orthorhombic RbClO4: theory against experiment

Formation energy. In the lab it is -437.2 kJ/mol, or -0.7552 eV/atom (formation enthalpy, 298.15 K, evaluated thermochemical table), -103.87 kcal/mol, or -0.75071 eV/atom (formation enthalpy, 298 K), -104.5 kcal/mol, or -0.75526 eV/atom (formation enthalpy, 298 K) and -434.6 kJ/mol, or -0.7507 eV/atom (formation enthalpy, orthorhombic, 298 K). Calculations give -0.783 eV/atom with r2SCAN+rVV10, -0.64 eV/atom with HSE and -0.742 eV/atom with r²SCAN.

Density. In the lab it is 3.014 g/cm³ (orthorhombic, single crystal). Calculations give 2.9 g/cm³ with HSE, 3.07 g/cm³ with r²SCAN and 3.2 g/cm³ with r2SCAN+rVV10.

Bulk modulus. Experiment gives 17.1 GPa. Calculations give 18.5 GPa with r²SCAN.

Volume. Measurements give 16.82 Å³/atom (diffraction). Calculations give 16.67 Å³/atom with r²SCAN, 17.65 Å³/atom with HSE and 15.93 Å³/atom with r2SCAN+rVV10.